DFT results

We ran r2SCAN+rVV10 on WSnS4 (I-4) and found that its theoretical smallest direct gap is 0.983 eV.
We ran PBE+U on delafossite AgAlO2 (R-3m) and found that its theoretical smallest direct gap is 2.881 eV.
When InGa3P4 (P3m1) (in the InGa3As4 lattice) is calculated with HSE03, the theoretical smallest direct gap is 1.008 eV.
We ran HSE06@PBE on a 2D sheet of ZrPtS2Se2 (biaxial in-plane strain ε = +1.6%) and found that its theoretical smallest direct gap is 1.865 eV.
We ran PBE on LaScO3 (I4/mcm) (at 10 GPa) and found that its theoretical smallest direct gap is 3.250 eV. When LaScO3 (Pnma) at ambient pressure is measured, the band gap is 6.0 eV (onset of optical conductivity).
When ZrSSe (P3m1) is calculated with LDA, the theoretical smallest direct gap is 1.120 eV.
We ran GFN1-xTB (tight binding) on Ti3GeO8 (Cm) ((100) biaxial strain, ε = +3%) (remark: doubtful: it relaxed to a cell whose proportions differ from the given one's by over 8%) and found that its theoretical smallest direct gap is 1.866 eV.
When Sn3GeSe4 (Pm) ((001) biaxial strain, ε = +0.5%) is calculated with optB88-vdW, the theoretical smallest direct gap is 1.021 eV.
When Al6P3As2Sb (C2) (+2.4% shear strain between [010] and [001]) is calculated with HSE06@PBE, the theoretical smallest direct gap is 1.717 eV.
When HfZr3O8 (Pmmm) is calculated with HSE06, the theoretical smallest direct gap is 5.018 eV.
We ran HSE06@PBE on BaPbZr2O6 (P4/mmm) (uniaxial strain ∥ [001]: -0.8%) and found that its theoretical smallest direct gap is 4.926 eV.
When GeSi2N4 (Pm) ((100) plane strained biaxially by +1%, remaining dimensions unchanged) is calculated with vdW-DF2, the theoretical smallest direct gap is 3.632 eV.
We ran GW (G0W0@PBE) on Cs2PdI6 (I4/mmm) ((001) biaxial strain, ε = +1%) and found that its theoretical smallest direct gap is 0.959 eV.
We ran PBE+D3(BJ) on W4S5Te3 (Pm) (4 GPa) and found that its theoretical smallest direct gap is 0.689 eV.
When GaAl4P5 (Cm) ((001) plane strained biaxially by +2%, remaining dimensions unchanged) is calculated with PBE0@PBE, the theoretical smallest direct gap is 3.337 eV.
When antiperovskite lithium oxide chloride ((111) biaxial strain, ε = +1.5%) is calculated with PBE, the theoretical smallest direct gap is 4.841 eV.
When In2Al3NP4 (Cm) (+2% biaxial strain in the (010) plane, other dimensions held) is calculated with HSE06@PBE, the theoretical smallest direct gap is 1.186 eV.
When barium dichloride (BaCl2) (P-62m) is calculated with GW (G0W0@PBE), the theoretical smallest direct gap is 6.738 eV.
When In5PAs4 (R3m) is calculated with r2SCAN, the theoretical smallest direct gap is 0.218 eV.
When YLuSi2O7 (C2) (on the lattice of LuInSi2O7) is calculated with HSEsol, the theoretical smallest direct gap is 6.503 eV.
When Cu2InGaO4 (P-3m1) is calculated with HSEsol, the theoretical smallest direct gap is 2.673 eV.
We ran PBE on Ruddlesden–Popper Li2SrNb2O7 (I4/mmm) ((001) biaxial strain, ε = +1%) and found that its theoretical smallest direct gap is 2.017 eV.
When a 2D sheet of HfSn2S5Se (biaxial in-plane strain ε = +1.2%) is calculated with PBE0@PBE, the theoretical smallest direct gap is 2.547 eV.
We ran HSE06@PBE on KSr2AsI2 (P-6m2) (on the lattice of RbSr2AsI2) and found that its theoretical smallest direct gap is 1.577 eV.